First-principles data

Task: estimate the DFT-PBEsol result for AgMgAuSn (space group F-43m, no. 216).
Answer: atomic volume 19 A^3/atom

Q: What does MACE-MPA-0 (machine-learned potential) give for MgTiS<sub>3</sub> (space group P1, no. 1) (+0.75% shear strain between [100] and [010])?
A: The strain energy per atom is 0.118 meV per atom and the σ<sub>shear</sub> is 0.233 GPa.

Q: What does WC give for KLiNb<sub>2</sub>O<sub>6</sub> (space group R3, no. 146)?
A: The computed E<sub>gap</sub> is 2.5 eV.

Task: estimate the MACE-MPA-0 (machine-learned potential) result for wurtzite AlP (space group P6<sub>3</sub>mc, no. 186) (-1% biaxial strain in the (0001) plane).
Answer: strain energy per atom 2.562 meV per atom and average in-plane stress (tensile positive) -2.004 GPa

Task: estimate the DFT-r2SCAN result for RbLiS (space group P63/mmc).
Answer: Hill-averaged shear modulus G<sub>H</sub> 19.55 GPa, Hill Young's modulus E<sub>H</sub> 47.46 GPa, elastic tensor component C<sub>11</sub> 58.58 GPa, elastic tensor component C<sub>12</sub> 15.07 GPa and elastic tensor component C<sub>13</sub> 14.19 GPa

Task: estimate the DFT (LDA) result for Pd<sub>3</sub>Ga<sub>2</sub>Sn<sub>2</sub> (space group Cm, no. 8) (remark: doubtful: it includes the strain energy of another functional's geometry).
Answer: heat of formation -0.4 eV/atom

Task: estimate the HSE06@PBE result for Zn2HfSnO6 (space group R3) (+1% biaxial strain in the (0001) plane).
Answer: computed E<sub>gap</sub> 4.5 eV

Task: estimate the HSE06@PBE result for TlI-type AgCl (space group Cmcm, no. 63).
Answer: computed E<sub>gap</sub> 1.8 eV
Measurements on AgCl (phase not stated) find a band gap of 3.2 eV (50 K).

Task: estimate the PET-OMAD-S+D3(BJ) (machine-learned potential) result for Bi<sub>6</sub>TeSe<sub>5</sub> (space group P3m1, no. 156).
Answer: heat of formation -0.3 eV/atom

Task: estimate the MACE-MPA-0+D3(BJ) (machine-learned potential) result for HfTi3O8 (space group Immm) (+2% uniaxial strain along [010], other dimensions held).
Answer: strain energy per atom 5.616 meV per atom and uniaxial normal stress (compression negative) 7.927 GPa

Task: estimate the MACE-MPA-0 (machine-learned potential) result for CaGe<sub>2</sub> (space group Cmmm, no. 65) (remark: doubtful: it relaxed to a cell whose proportions differ from the given one's by over 8%).
Answer: relative energy vs. the R-3m polymorph 82.01 meV per atom

Q: What does DFT (LDA) give for a sheet of CdZnBr<sub>4</sub>?
A: The average in-plane Young's modulus of the sheet is 34.22 N/m.

Q: What does DFT-PBEsol give for a sheet of AsSbSeTe2 (remark: doubtful)?
A: The E<sub>vac</sub> − E<sub>CBM</sub> is 4.2 eV.

Q: What does DFT-PBE give for rock salt HfN?
A: The mean density of states in a window of roughly ±0.2 eV centred on E<sub>F</sub> is 0.316 states/eV per atom, the average electron speed at the Fermi level is 10.57 10⁵ m/s, the Hill-averaged shear modulus G<sub>H</sub> is 155.5 GPa, the Hill Young's modulus E<sub>H</sub> is 391.8 GPa, the elastic tensor component C<sub>11</sub> is 592.8 GPa and the elastic tensor component C<sub>12</sub> is 111.4 GPa.
Experiment gives it a shear modulus of 174 GPa (rock salt), a Young's modulus of 411 GPa (rock salt), a C11 of 679 GPa (rock salt) and a C12 of 119 GPa (295 K, neutron scattering).

Q: What does DFT (LDA) give for Zr3GeO8 (space group Amm2)?
A: The m<sub>e</sub>* is 0.74 m0.

Q: What does PET-OMat-S+D3(BJ) (machine-learned potential) give for Ca<sub>3</sub>SSe<sub>2</sub> (space group P-6m2, no. 187)?
A: The bulk modulus B is 55 GPa.

Task: estimate the AM05 result for 14H-SiC (space group P3m1, no. 156) (remark: doubtful: it includes the strain energy of another functional's geometry).
Answer: heat of formation -0.3 eV/atom
Experimentally, SiC (β, F-43m) has a formation enthalpy of -65 kJ/mol (298.15 K).

Q: What does DFT (LDA) give for CuZr (space group Cmcm, no. 63)?
A: The heat of formation is -0.2 eV/atom.

Q: What does DFT-PBE give for CuAu-I ordered InGaAs<sub>2</sub> (space group P-4m2, no. 115)?
A: The minimum optical phonon frequency ω<sub>min</sub> at the Γ point (imaginary modes negative) is 59.50 cm⁻¹.

Task: estimate the rev-vdW-DF2 result for ZrSn<sub>3</sub>Se<sub>5</sub>Te<sub>3</sub> (space group P3m1, no. 156).
Answer: ρ<sub>calc</sub> 6.032 g/cm3, mean nearest-neighbor separation 2.817 Å, cell parameter a 3.910 Å, lattice parameter c 25.47 Å and ⟨d⟩ from the Sn site to its 6 NNs 2.858 Å

Q: What does PET-OMat-S (machine-learned potential) give for SnSi<sub>6</sub>C<sub>7</sub> (space group I-4m2, no. 119) (+2% biaxial strain in the (001) plane)?
A: The atomic volume is 12 A^3/atom.

Task: estimate the DFT-PBE result for Ni<sub>3</sub>Ag<sub>3</sub>Sn<sub>2</sub> (space group Pm, no. 6) (+3.6% biaxial strain in the (001) plane).
Answer: ε<sub>⊥</sub> (normal to the (001) plane) -3.617 %

Task: estimate the optB88-vdW result for LiAu<sub>2</sub> (space group P-3m1, no. 164).
Answer: elastic tensor component C<sub>13</sub> 49.57 GPa, elastic tensor component C<sub>33</sub> 132.1 GPa, elastic tensor component C<sub>44</sub> 16.12 GPa, ν<sub>VRH</sub> 0.389, isotropic aggregate V<sub>P</sub> 3.046 km s⁻¹ and polycrystalline transverse sound velocity 1.296 km s⁻¹

Q: What does DFT-r2SCAN give for o-HfO<sub>2</sub> (space group Pca2<sub>1</sub>, no. 29) (remark: doubtful: it includes the strain energy of another functional's geometry)?
A: The relative energy vs. the Pbca polymorph is 12.49 meV per atom.

Q: What does DFT-PBE give for Cu<sub>4</sub>SnSiO<sub>8</sub> (space group P2/m, no. 10) (+3% biaxial strain in the (001) plane)?
A: The longest Sn bond length in the first coordination shell is 2.176 Å and the ε<sub>⊥</sub> (normal to the (001) plane) is -2.115 %.

Q: What does DFT-r2SCAN give for Ag<sub>5</sub>FCl<sub>4</sub> (space group I4/mmm, no. 139)?
A: The computed smallest direct gap is 1.611 eV.

Q: What does PBE+U give for LiVC2O6 (space group R-3)?
A: The max. atomic spin moment m<sub>s</sub> is 1.920 μB.

Q: What does DFT (LDA) give for RuO<sub>4</sub> (space group C2/c, no. 15)?
A: The m<sub>e</sub>* is 2.61 m0.

Task: estimate the DFT-PBE result for AlGaZnO<sub>4</sub> (space group R3m, no. 160).
Answer: heat of formation -2.0 eV/atom

Q: What does DFT-PBE give for Fe<sub>6</sub>SnAs (space group P-6m2, no. 187) (-2% biaxial strain in the (0001) plane)?
A: The mean density of states in a window of roughly ±0.2 eV centred on E<sub>F</sub> is 0.643 states/eV per atom, the spin polarisation near the Fermi level is -7.52 %, the max. atomic spin moment m<sub>s</sub> is 2.396 μB, the strain energy per atom is 8.383 meV per atom and the average in-plane stress (tensile positive) is -5.192 GPa.

Task: estimate the HSE06@PBE result for La2YLuO6 (space group P3m1).
Answer: computed smallest direct gap 6.105 eV

Task: estimate the DFT-PBEsol result for CdIn2Se4 (space group P-42m).
Answer: atomic volume 28 A^3/atom